Calculated properties

Calculations on BiIn3Ni2 (Fmm2, orthorhombic) with PBEsol (remark: without LO-TO splitting) yield a top zone-centre optical mode of 186 cm-1. With PET-OMAD-S (machine-learned potential), we obtain for GeMo3Nb3Sn (R3, rhombohedral) a single-crystal elastic constant C44 of 95.89 GPa, a ν_H of 0.302, a longitudinal sound velocity v_l (polycrystalline) of 5.631 km s⁻¹, a polycrystalline transverse sound velocity of 2.998 km s⁻¹ and a θ_D from the mean sound velocity of 392.3 K. With HSE06, we obtain for sodium hexafluorotantalate (Fm-3m, cubic) (+2% biaxial strain in the (111) plane) a calculated minimum direct band gap of 8.587 eV, a strain energy of 0.658 meV atom⁻¹ and an avg. in-plane stress (+ = tension) of 0.436 GPa. With r²SCAN, we obtain for AgClH2O (Pmma, orthorhombic) (+2% biaxial strain in the (001) plane) an energy at which optical absorption first reaches 10 per micrometre of 4.333 eV, a reflectance at 589 nm of 9.173 %, a refractive index n (λ = 589 nm) of 1.869, an optical extinction coefficient at a wavelength of 589 nm of 0.002, a refractive index n (λ = 193 nm) of 1.962 and an optical extinction coefficient at a wavelength of 193 nm of 0.565. With PET-OMat-S (machine-learned potential), we obtain for CoFe7 (Fm-3m, cubic) a wavenumber of the lowest-lying optical phonon at the Brillouin zone centre (negative if imaginary) of 122.2 cm-1. Calculations on Mn2Ga5 (P4/mbm) with PBEsol yield a net spin moment of 0.58 μ_B/atom. When Mn2Ga5 (P4/mbm) is measured, the saturation moment per atom is 0.3871 μB (magnetisation measurement). With EAM (force field), we obtain for Mo7Ta (Immm, orthorhombic) a volume per atom of 15.9 A^3/atom. With PBEsol, we obtain for PbS3Sn (Cmcm, orthorhombic) a hole effective mass (harmonic mean over directions) of 0.473 m_0, a Hill shear modulus of 25.51 GPa, a polycrystalline Young's modulus (Hill) of 65.55 GPa, a ν_H of 0.285 and a longitudinal sound velocity v_l (polycrystalline) of 3.707 km s⁻¹. Calculations on AlGeS3 (P-31m, trigonal) with HSE06+D3(BJ) yield a volume per atom of 19.2 A^3/atom. Calculations on Ag5Al2Ca2 (P4/mmm, tetragonal) with optPBE-vdW (remark: doubtful) yield a DOS within ~0.2 eV of E_F of 0.487 states/eV per atom. With PET-MAD-S 1.6+D3(BJ) (machine-learned potential), we obtain for zirconium pentatelluride (Cmcm, orthorhombic) (+1.5% uniaxial strain along [001]) a strain energy of 1.241 meV atom⁻¹ and an applied uniaxial stress (σ > 0 for tension) of 0.781 GPa. Calculations on GeNV3 (Cmcm, orthorhombic) (+2.4% biaxial strain in the (001) plane) with PBEsol yield a volume per atom of 11.9 A^3/atom. Calculations on GeNi7 (P-6m2, hexagonal) with HSE06 (remark: doubtful) yield a volume per atom of 11.3 A^3/atom. Calculations on orthorhombic nickel germanide (Pnma, orthorhombic) (-1% uniaxial strain along [001]) with r²SCAN yield a maximum first-shell bond length around nickel of 2.793 Å and a mean strain normal to the load axis of 0.297 %. With PBEsol+DMFT, we obtain for AlFe2GaNi12 (I4/mmm, tetragonal) a largest local d moment surviving at long times in the paramagnet of 2.505 μ_B and a largest instantaneous d-shell moment m_inst of 2.748 μ_B. Calculations on O10Pb4V3 (I4/mmm, tetragonal) with r²SCAN yield a DOS within ~0.4 eV of E_F of 0.323 states/eV per atom, a spin polarization near the Fermi level of 97.32 % and a maximum site-projected spin moment of 1.084 μ_B. Calculations on AsCa2I (P3m1, trigonal) (+2.25% shear strain between [0001] and [1-100]) with PBEsol yield a strain energy of -0.105 meV atom⁻¹ and a τ_shear of -0.043 GPa. Calculations on SbSc4SnTe2 (P2/m, monoclinic) with r²SCAN yield a volume per atom of 25.6 A^3/atom. With PBEsol, we obtain for In2SSe2 (Cc, monoclinic) a hole effective mass (harmonic mean over directions) of 0.393 m_0, a Hill shear modulus of 13.69 GPa, a polycrystalline Young's modulus (Hill) of 34.41 GPa, a ν_H of 0.257 and a longitudinal sound velocity v_l (polycrystalline) of 2.895 km s⁻¹. Calculations on C16H22N2O4S (P1, triclinic) (at 2 GPa) with HISS yield an electron effective mass m* of 0.93 m_0. With LDA, we obtain for C6H8Cl2N2Ni (P2/c, monoclinic) an electron effective mass m* of 2.10 m_0. Calculations on AlHfPd6 (Amm2, orthorhombic) with r²SCAN yield a volume per atom of 15.2 A^3/atom. With LDA, we obtain for Ca2MoO4 (I4/mmm, tetragonal) a DOS within ~0.2 eV of E_F of 0.376 states/eV per atom. Calculations on MoNb2O8 (Cmm2, orthorhombic) (at 5 GPa) with r²SCAN yield a volume per atom of 13.6 A^3/atom.